formula  space group  lab value  functional  cell volume per atom [Å³/atom]
rutile GeO2  P42/mnm  volume = 9.26 Å³/atom (diffraction)  r2SCAN meta-GGA  9.3